Computed values

Compound, Symmetry, System, expt., Functional, Remark, Volume [Å³/atom]
Ti3ZrC2As2, P3m1, -, -, r²SCAN, -, 14.1
ZrSi2CGe2, No. 44, (100) plane strained biaxially by +3%, -, PET-OMat-S (machine-learned potential), -, 19.6
MgScAlO4, No. 74, -, -, GGA-PBEsol, -, 10.7
AsGa3N4, No. 160, -, -, GFN1-xTB (tight binding), -, 13.3
IrGe2, No. 140, -, -, r²SCAN, -, 15.9
MgCd3Zn2Se6, No. 156, (11-20) plane strained biaxially by +0.8%, -, PET-OMat-S (machine-learned potential), -, 27.5
wurtzite ZnSe, No. 186, +0.5% uniaxial strain parallel to [11-20], unstrained ZnSe (P63mc): volume 22.39 Å³/atom (diffraction), PET-OMat-S (machine-learned potential), -, 23.7
Mg2PtPd, No. 123, -, -, MACE-MPA-0 (machine-learned potential), doubtful: it relaxed to a cell whose proportions differ from the given one's by over 8%, 15.9
Si2CN4, No. 41, -2.4% uniaxial strain parallel to [100], -, r²SCAN+rVV10, -, 12.8
Cu2ZnBr4, No. 111, under 4.5 GPa, -, GFN1-xTB (tight binding), doubtful: it relaxed to a cell whose proportions differ from the given one's by over 8%, 23.6
CdMg2SO2, No. 8, -, -, MACE-MPA-0 (machine-learned potential), -, 16.6
SrMgZnIn2, No. 119, -, -, PBEsol+D3(BJ), -, 24.0
Zr2PdH2, No. 139, -, -, GGA-PBEsol, -, 12.5
TiNiSi4, No. 123, (100) plane strained biaxially by +0.8%, -, SevenNet-0 (machine-learned potential), -, 15.2
BaSrLaNbO6, No. 8, -, -, r²SCAN, -, 15.7
Mg3BN3, P4/mmm, +2% uniaxial strain along [001], unstrained Mg3BN3 (P63/mmc): volume 12.46 Å³/atom (diffraction), r²SCANh, -, 10.7
WPt3S8, No. 164, -, -, rev-vdW-DF2, -, 18.9
BeCd3Te4, Cm, -, -, PET-OMAD-S (machine-learned potential), -, 30.8
MgZnSe2, Pmma, -, -, r²SCAN, -, 22.6
CsAu2RhCl6, No. 148, under 6 GPa, -, HSE, -, 23.8
Ca2Pd2Li, No. 71, -, -, GGA-PBEsol, -, 20.8
TiGe, No. 63, -, -, GGA-PBEsol, -, 15.6
ScRhZnCd3, No. 160, -, -, HSE, -, 18.3
BaVO2H, No. 123, -, -, SOGGA, -, 12.0